{"compound": "Ga₂InN₃", "space_group": "P3m1, #156", "method": "GFN1-xTB (tight binding)", "V/N [Å3/atom]": 14.3}
{"compound": "MgZnSn2O6", "space_group": "Cm", "method": "PET-OMat-S (machine-learned potential)", "V/N [Å3/atom]": 14.4}
{"compound": "zinc telluride (ZnTe)", "space_group": "F-43m, #216", "method": "PET-MAD-S 1.6 (machine-learned potential)", "V/N [Å3/atom]": 28.5, "experimental value": "volume = 28.22 Å³/atom (diffraction)"}
{"compound": "n = 2 Ruddlesden–Popper O₇Sr₃Ti₂", "system": "under uniaxial strain of -0.8% in the [110] direction", "method": "DFT (PBE)", "V/N [Å3/atom]": 13.2, "experimental value": "unstrained O7Sr3Ti2 (I4/mmm): volume = 12.92 Å³/atom (diffraction)"}
{"compound": "MoSSe", "space_group": "Imm2, #44", "method": "GFN1-xTB (tight binding)", "remark": "doubtful: it relaxed to a cell whose proportions differ from the given one's by over 8%", "V/N [Å3/atom]": 19.0}
{"compound": "TiWC", "space_group": "P3m1", "system": "at 10 GPa", "method": "r2SCAN meta-GGA", "V/N [Å3/atom]": 12.1}
{"compound": "Ba2TiSnO6", "space_group": "Pmm2", "method": "MACE-MPA-0 (machine-learned potential)", "V/N [Å3/atom]": 14.0}
{"compound": "HfO₆Pb₂Zr", "space_group": "Amm2, #38", "system": "pressure: 12 GPa", "method": "PET-OMAD-S+D3(BJ) (machine-learned potential)", "V/N [Å3/atom]": 13.0}
{"compound": "InLuPd", "space_group": "P-62m, #189", "system": "ε_biax = +1% in the (0001) plane", "method": "r2SCAN meta-GGA", "V/N [Å3/atom]": 21.0}
{"compound": "Cd₂SeTe", "space_group": "P3m1, #156", "system": "pressure: 8 GPa", "method": "bond-order (force field)", "V/N [Å3/atom]": 26.5}
{"compound": "Si2N2O", "space_group": "Cmc21", "system": "-2.4% biaxial strain in the (001) plane", "method": "r2SCAN meta-GGA", "V/N [Å3/atom]": 11.4, "experimental value": "unstrained Si2N2O (Cmc21): volume = 11.82 Å³/atom (diffraction)"}
{"compound": "CIn₂KP", "space_group": "P4mm, #99", "method": "DFT (PBE)", "V/N [Å3/atom]": 26.3}
{"compound": "C₅Ta₄Zr", "space_group": "C2/m, #12", "system": "ε_biax = +2.4% in the (001) plane", "method": "DFT (PBEsol)", "V/N [Å3/atom]": 11.6}
{"compound": "Pb2ZrSnO6", "space_group": "P4mm", "method": "MACE-MPA-0 (machine-learned potential)", "V/N [Å3/atom]": 14.7}
{"compound": "As₂Ga₃P", "space_group": "Imm2, #44", "method": "r2SCAN+D3(BJ)-ATM", "V/N [Å3/atom]": 21.6}
{"compound": "LiI", "space_group": "Fm-3m", "system": "-3% biaxial strain in the (001) plane", "method": "MACE-MPA-0+D3(BJ) (machine-learned potential)", "V/N [Å3/atom]": 24.5, "experimental value": "unstrained LiI (Fm-3m): volume = 27.00 Å³/atom (diffraction)"}
{"compound": "wurtzite beryllium telluride", "method": "DFT (PBE)", "V/N [Å3/atom]": 22.5}
{"compound": "O₄SiSn", "space_group": "P2₁, #4", "method": "DFT (PBE)", "V/N [Å3/atom]": 18.2}
{"compound": "Se₅TeZn₆", "space_group": "P3m1, #156", "method": "PET-OMat-S (machine-learned potential)", "V/N [Å3/atom]": 24.6}
{"compound": "rock-salt silver monoiodide", "method": "DFT (PBEsol)", "V/N [Å3/atom]": 26.8, "experimental value": "AgI (P6mm): volume = 34.45 Å³/atom (diffraction)"}
{"compound": "Cd2BeS2Se", "space_group": "P3m1", "method": "DFT (PBEsol)", "V/N [Å3/atom]": 22.1}
{"compound": "CaO₆SrTi₂", "space_group": "R3m, #160", "method": "MACE-MPA-0 (machine-learned potential)", "V/N [Å3/atom]": 12.2}
{"compound": "C₈GeSi₇", "space_group": "P3m1, #156", "system": "under uniaxial strain of -0.75% in the [0001] direction", "method": "DFT (PBE)", "V/N [Å3/atom]": 10.6}
{"compound": "NiPd₃Pt₄Si₈", "space_group": "Pm, #6", "method": "DFT (PBEsol)", "V/N [Å3/atom]": 14.4}